Calculated properties

When a neutral In monovacancy (next to 12 Cu and 4 In) in Cu8In3Sn (P3m1, no. 156) (36-atom supercell, elemental reference states) is calculated with r2SCAN+D3(BJ)-ATM, the defect formation energy is 0.32 eV.

We ran MACE-MPA-0 (machine-learned potential) on MgPt5Al2 (I4/mmm, no. 139) and found that its energy of formation is -0.88 eV/atom.

We ran DFT-LDA on a nanosheet of Nb2CSe2 (P-3m1, no. 164) (thickness of 2 layers) and found that its density of states within about 0.2 eV of the Fermi level is 0.201 states/eV per atom.

We ran SOGGA on a neutral Li interstitial defect in CsAgPbF6 (P312, no. 149) (27-atom supercell, elemental reference states) (remark: doubtful: it includes the strain energy of another functional's geometry) and found that its defect formation energy is -2.82 eV.

When BeZn4S5 (I-4m2) is calculated with mBEEF, the calculated smallest direct gap is 3.489 eV.

We ran r2SCAN meta-GGA on the (100) surface of LaZnPO (P4/nmm, no. 129) (6.0 Å slab) and found that its surface energy is 1.06 J/m2.

We ran r2SCAN+SOC on the (010) surface of Y2PtSi (Amm2) (4.0 Å film) and found that its ionization energy is 2.19 eV.

We ran DFT (PBEsol) on a neutral C interstitial defect in tantalum disilicide (P3212, no. 153) (simulation box of 27 atoms) and found that its density of states within about 0.4 eV of the Fermi level is 0.292 states/eV per atom.

When Se4TeO (C2) is calculated with rev-vdW-DF2 (remark: doubtful), the onset of strong absorption (10 per μm) is 1.390 eV and the refractive index at 589 nm is 4.583.

We ran PET-OMat-S (machine-learned potential) on a neutral Ru monovacancy in RuRhPt6 (P4/mmm, no. 123) (32-atom supercell, elemental reference states) and found that its defect formation energy is 0.31 eV.

We ran HISS on a neutral Zr vacancy in a sheet of HfZrS2Te2 (36-atom cell) and found that its largest spin moment on one atom is 0.571 μB.

We ran DFT (PBEsol) on the (100) surface of ordered Cd0.8Hg0.2Te (I-4m2, no. 119) (4.6 Å slab) and found that its calculated band gap is 1.63 eV. As measured, bulk Cd0.8Hg0.2Te (alloy, F-43m) has a band gap of 1.05 eV (300 K, optical transmission).

We ran MACE-MPA-0+D3(BJ) (machine-learned potential) on Mg3ScAlSiO8 (Cm, no. 8) and found that its transverse speed of sound in a polycrystal is 4.439 km/s and its elastic Debye temperature is 676.9 K.

When the (110) surface of SrY4Rh5 (P4/mmm, no. 123) (9.6 Å slab) is calculated with r2SCAN meta-GGA, the mean distance to the nearest neighbour is 2.828 Å, the distance between the film's outermost nuclei is 8.248 Å and the shortest distance between two atoms is 2.689 Å.

When Ba6PdN (R-3) is calculated with SCAN+rVV10, the density of states within about 0.4 eV of the Fermi level is 0.927 states/eV per atom.

We ran PBEsol+DMFT on Ge2VF8 (C2/m) and found that its largest lasting moment of a d shell in the paramagnet is 1.871 μB and its largest instantaneous moment of a d shell is 2.114 μB.

When KRbCdSiS4 (I222) is calculated with mBJ (remark: doubtful), the hole mass (harmonic mean over directions) is 2.386 m_e.

We ran HSE06 hybrid DFT on Ca substituting for Sr (site 2 of 2) in Sr5Cu2O8 (I4/mmm) (1 in 15) and found that its calculated widest gap near the Fermi level is 2.081 eV and its calculated gap between filled and empty levels is 2.081 eV.

When the (11-20) surface of cobalt monoaluminide (P3m1, no. 156) (5.3 Å slab) is calculated with r2SCAN meta-GGA (remark: doubtful), the density of states within about 0.2 eV of the Fermi level is 0.457 states/eV per atom and the spin polarisation near the Fermi level is -36.57 %.

When InSe2 (C2/m, no. 12) is calculated with MACE-MPA-0+D3(BJ) (machine-learned potential), the shear modulus (Hill average) is 10.86 GPa, the Young's modulus (Hill average) is 29.25 GPa and the Poisson's ratio (Hill average) is 0.346.

We ran PET-OMat-S+D3(BJ) (machine-learned potential) on neutral interstitial Ti in Hf2TiGeO8 (P2, no. 3) (36-atom supercell, elemental reference states) and found that its defect formation energy is 0.37 eV.

We ran DFT (PBEsol) on the (001) surface of vanadium(II) oxide (P4/nmm, no. 129) (17.9 Å slab) and found that its surface energy is 0.04 J/m2.

When a neutral Ni monovacancy (8-fold site) in SrY2Ni4Ga2 (C2/m, no. 12) (27-atom supercell, elemental reference states) is calculated with r2SCAN meta-GGA, the defect formation energy is 0.86 eV.

We ran r2SCAN meta-GGA on the (001) surface of Cu2ZrS3 (C2/m, no. 12) (12.8 Å slab) and found that its electron affinity is 4.15 eV.

We ran r2SCAN meta-GGA on CaAu3Sn3 (P21/m, no. 11) and found that its shortest distance between two atoms is 2.758 Å.

We ran DFT (PBEsol) on Rb2KNb3O9 (P3m1, no. 156) and found that its elastic constant C44 is 28.99 GPa, its Poisson's ratio (Hill average) is 0.354, its longitudinal speed of sound in a polycrystal is 5.521 km/s, its transverse speed of sound in a polycrystal is 2.621 km/s and its elastic Debye temperature is 371.2 K.

We ran optB88-vdW on Cu substituting for Zn in Mg6IrZn (I4/mmm) (1 in 9) and found that its density of states within about 0.4 eV of the Fermi level is 0.296 states/eV per atom.

When TiTaIn2 (P4/mmm, no. 123) is calculated with OFR2 (remark: doubtful: it includes the strain energy of another functional's geometry), the energy of formation is -0.04 eV/atom.

When Sn substituting for Pt in PtSi2 (Pnnm, no. 58) (substituted fraction x = 1/8) is calculated with optB88-vdW, the density of states within about 0.4 eV of the Fermi level is 0.281 states/eV per atom.

When the (110) surface of Zr5Se4 (I4/m, no. 87) (21.9 Å slab) is calculated with HSE06 hybrid DFT (remark: doubtful: it includes the strain energy of another functional's geometry), the surface energy is 0.53 J/m2.

We ran MACE-MPA-0 (machine-learned potential) on the (010) surface of Cs2PbZn2S4 (C2/m, no. 12) (6.1 Å slab) and found that its surface energy is 0.39 J/m2.

We ran HSE06 hybrid DFT on the (100) surface of Na2UO4 (Pbam) (5.7 Å film) and found that its calculated band gap is 4.05 eV.